DFT results

- chalcopyrite ZnGeAs2: PBEsol (remark: doubtful: the k-points may have missed a band edge, or a crossing of bands) calculated gap between filled and empty levels 0.063 eV
- trigonal TiTaWN3 [P3m1], neutral N vacancy (next to 3 Ta and 3 W), 24-atom supercell, referenced to the pure elements: PBEsol defect formation energy 3.96 eV
- orthorhombic ordered Sn0.5Si0.5O2 [Pmn21], (100) surface plane, 4.5 Å thick: PBE+D3(BJ) (remark: doubtful: the cell's symmetry or starting geometry may have kept it from a lower structure) ionization energy 6.91 eV
- MnS [R-3m], neutral S interstitial, 28-atom cell, Mn-rich: PBEsol defect formation energy 2.36 eV
- wurtzite CdTe [P63mc], neutral Te vacancy, supercell of 36 atoms, under tellurium-rich conditions: SevenNet-l3i5+D3(BJ) (machine-learned potential) defect formation energy 2.43 eV
- β-Ga2O3 [C2/m], (100) surface plane, 12.1 Å thick: PBE electron affinity 5.05 eV; vs experiment: electron affinity = 4 eV (single crystal, (100) face, photoemission spectroscopy)
- orthorhombic CdHg2S3 [Cmc21]: Stillinger-Weber (force field) transverse speed of sound in a polycrystal 2.086 km/s, elastic Debye temperature 237.4 K
- B2 NiMn, (110) surface plane, 8.1 Å thick: PBEsol work function 4.69 eV